Computed values

* (112̄0)-oriented ordered Mg₀.₂₅Cd₀.₅Zn₀.₂₅S surface in R3m, rhombohedral, 10.0 Å film: WC calculated Eg (direct) 2.177 eV
* (100)-oriented Ti₂Te₃ surface in C2/m, monoclinic, 18.0 Å film: HISS (remark: doubtful) calculated Eg (direct) 0.713 eV
* (100)-oriented Cs₂CaCl₂I₂ surface in I4/mmm, tetragonal, 10.8 Å film: HSE03 calculated Eg (direct) 4.545 eV
* (101̄0)-oriented AlGeO₃ surface in P3̄1m, trigonal, 4.2 Å film: DFT-HSE06 calculated Eg (direct) 4.336 eV
* (010)-oriented CaZrO₃ surface in Cmcm, orthorhombic, 5.2 Å film: TASK (remark: doubtful) calculated Eg (direct) 2.742 eV
* (010)-oriented ordered In₀.₂Ga₀.₈As₀.₈Sb₀.₂ surface in Imm2, orthorhombic, 8.3 Å film: HSE12 calculated Eg (direct) 1.615 eV
* (010)-oriented Pb₃SnSe₄ surface in C2/m, monoclinic, 8.6 Å film: DFT (LDA) calculated Eg (direct) 0.961 eV
* ScSe2 in C2/m: DFT-HSE06 calculated Eg (direct) 1.705 eV
* BeCdHgTe3 in Cm, (010) surface, 10.9 Å film: DFT-HSE06 calculated Eg (direct) 2.042 eV
* (010)-oriented Cs₂AgCuO₄ surface in Amm2, orthorhombic, 7.8 Å film: DFT-PBEsol calculated Eg (direct) 0.781 eV
* (010)-oriented ordered Cd₀.₂Zn₀.₈Se₀.₈Te₀.₂ surface in Imm2, orthorhombic, 6.2 Å film: EV93 calculated Eg (direct) 1.370 eV
* (112̄0)-oriented SrAuP surface in P6₃/mmc, hexagonal, 6.5 Å film: DFT-HSE06 calculated Eg (direct) 0.588 eV
* (001)-oriented scheelite-type LiBiF₄ surface, 5.6 Å film: DFT-PBEsol calculated Eg (direct) 4.446 eV
* (010)-oriented InGaBP₃ surface in Cm, monoclinic, 7.3 Å film: DFT-r2SCAN calculated Eg (direct) 0.965 eV
* Bi3AsS3 in P21/m, (010) surface, 10.3 Å film: HISS calculated Eg (direct) 0.539 eV
* CsPbTlCl6 in P312: DFT-HSE06 calculated Eg (direct) 3.374 eV
* (010)-oriented Li₂PtO₃ surface in C2/m, monoclinic, 9.0 Å film: DFT-HSE06 calculated Eg (direct) 0.743 eV [expt.: bulk Li2PtO3 (C2/m): band gap = 2.3 eV (UV-visible reflectance)]
* (112̄0)-oriented ordered In₀.₅Ga₀.₅F₃ surface in R3̄, rhombohedral, 5.2 Å film: HISS calculated Eg (direct) 7.286 eV
* (112̄0)-oriented Rb₂NaIrCl₆ surface in P3̄m1, trigonal, 10.5 Å film: DFT-HSE06 calculated Eg (direct) 3.314 eV
* SnSe₅ in C2/m, monoclinic, 2D sheet, 4 layers: HSE06+D3 calculated Eg (direct) 1.476 eV
* (100)-oriented ordered Hg₀.₇₅Zn₀.₂₅Se surface in I4̄2m, tetragonal, 15.0 Å film: GAM calculated Eg (direct) 0.411 eV
* (010)-oriented Cs₂Cd₂SPo₂ surface in C2/m, monoclinic, 9.4 Å film: DFT-HSE06 calculated Eg (direct) 2.155 eV
* ScInSe₂ in R3m, rhombohedral: HISS+SOC calculated Eg (direct) 2.200 eV
* (010)-oriented ordered In₀.₆Al₀.₄P₀.₂Sb₀.₈ surface in Cm, monoclinic, 4.4 Å film: DFT-r2SCAN calculated Eg (direct) 1.689 eV
* (001)-oriented CaMgS₂ surface in Cmcm, orthorhombic, 16.4 Å film: DFT-HSE06 calculated Eg (direct) 4.262 eV
* (010)-oriented ordered In₀.₄Ga₀.₆As₀.₂Sb₀.₈ surface in Imm2, orthorhombic, 4.4 Å film: HISS calculated Eg (direct) 1.275 eV
* GeSe in R3̄m, rhombohedral, 2D sheet, 2 layers: TPSS calculated Eg (direct) 1.038 eV [expt.: GeSe (Pnma): smallest direct gap = 1.52 eV (nanostructure, 4 layers, diffuse reflectance)]
* (010)-oriented RhNbO₄ surface in P2/c, monoclinic, 5.7 Å film: DFT-HSE06 calculated Eg (direct) 2.852 eV
* MgCd3HgTe5 in Cm, (010) surface, 6.9 Å film: DFT-HSE06 calculated Eg (direct) 2.234 eV
* InGa2Al3P6 in C2, (100) surface, 5.9 Å film: DFT-r2SCAN calculated Eg (direct) 0.953 eV
* (100)-oriented ordered PbS₀.₂Se₀.₈ surface in I4/m, tetragonal, 9.6 Å film: WC calculated Eg (direct) 1.002 eV
* (0001)-oriented ilmenite-type ZnSnO₃ surface, 18.7 Å film: DFT (LDA) calculated Eg (direct) 1.661 eV [expt.: bulk ZnSnO3 (R-3): band gap = 3.7 eV (powder, optical absorption)]